Calculated properties

| compound | symmetry | case | expt. | functional | remark | result |
|---|---|---|---|---|---|---|
| AgPd₁₄CsBS₂ | P1 | - | - | DFT-PBEsol | - | heat of formation -0.21 eV atom⁻¹ |
| Y8Zr4Co5Al | Immm | - | - | DFT-r2SCAN | - | cell volume per atom 22.8 Å3/atom |
| Ti2RuAl | Pmma | - | - | DFT-PBEsol | - | bulk modulus 167 GPa |
| TlSbO₂ | Cc | - | - | DFT-HSE06 | - | calculated direct band gap 3.36 eV; calculated band gap in the presence of spin-orbit coupling 2.98 eV |
| Ca₄SrO₅ | C2/m | - | - | DFT-r2SCAN | - | elongation of the crystal's equilibrium form 1.01; Wulff shape flatness 1; percentage area of the main crystallographic form in the equilibrium habit 67 %; surface energy weighted by Wulff facet area fractions 0.73 J/m^2; formation energy of a 5 nm nanoparticle -3.052 eV atom⁻¹; equilibrium morphology sphericity 0.81 |
| Ti₂LaBaN₄ | P4mm | - | - | DFT-r2SCAN | - | calculated density 5.94 g/cm³; decomposition energy (negative if stable) 81 meV per atom; cohesive energy per atom 5.86 eV atom⁻¹; DOS at EF 0.42 per eV per atom |
| W₈TaInSe₆S₁₂ | P6₃/mmc | - | - | r2SCAN+rVV10 | - | heat of formation -0.80 eV atom⁻¹ |
| NiNbSi | Pnma | (013) facet, without spin polarization | - | DFT-r2SCAN | - | WF 4.39 eV |
| Hg₈Cu₁₆Si₇PoTe₃₂ | P4̄2m | - | - | HSEsol | - | magnetic moment 0.00 μ_B/atom |
| Ni5PtO8 | P4332 | - | - | DFT-r2SCAN | - | cell volume per atom 10.1 Å3/atom |
| praseodymium oxytelluride | I4/mmm | - | volume 21.16 Å³/atom (diffraction) | DFT-r2SCAN | - | cell volume per atom 21.9 Å3/atom |
| Al₄KO₂N₃ | P4̄m2 | (001) facet | - | r2SCAN+rVV10 | - | ionization potential (semilocal DFT) 0.97 eV; electron affinity Eea calculated with a semilocal XC functional -3.45 eV |
| BeCu₂GeSe₄ | I4̄2m | - | - | DFT-HSE06 | - | heat of formation -0.48 eV atom⁻¹ |
| Pt₇Ru₈FeVSc₁₅ | R3m | (112̄0) facet | - | DFT-r2SCAN | - | γ_surf 1.85 J/m^2 |
| Mg₅O₄F₂ | P3̄m1 | - | - | DFT-HSE06 | - | calculated bandgap 6.67 eV |
| Hf₂N₂Po | C2/c | - | - | DFT-HSE06 | - | calculated direct band gap 1.49 eV; calculated band gap in the presence of spin-orbit coupling 1.05 eV; calculated density 10.35 g/cm³; decomposition energy (negative if stable) 4 meV per atom |
| Cs₅Ge₃ | C2 | - | - | DFT-r2SCAN | - | cell volume per atom 60.0 Å3/atom |
| SrCa2GeS4 | P21/c | - | - | DD-r2SCANH with spin-orbit coupling | - | calculated bandgap 2.98 eV |
| Ag₂Tb₅Sb | Fmmm | - | - | r2SCAN+rVV10 | 4f moments left out; the magnetic order is undecided | magnetic moment 0.17 μ_B/atom |
| MgRu8Ga23 | Cm | - | - | DFT-r2SCAN | - | shear modulus 59 GPa; modulus of elasticity 152 GPa |
| magnesium ditantalate | P321 | - | - | NEVPT2 | - | Ni(II) ³T2 crystal-field band energy 0.75 eV; Ni²⁺ ³T_1(F) absorption band energy 1.29 eV; E(³T_1(P)) of Ni²⁺ 2.99 eV |
| Ti₂BN | R3̄m | - | - | DFT-r2SCAN | - | cell volume per atom 10.2 Å3/atom |
| Ga₄Zn₃CdSb₄Te₄ | Cm | - | - | r2SCAN+rVV10 | - | magnetic moment 0.00 μ_B/atom |
| Au₂Ir₂Cr₃ | P4/mmm | (001) facet | - | RPBE | - | RPBE-calculated adsorption energy E_ads for CO -0.16 eV |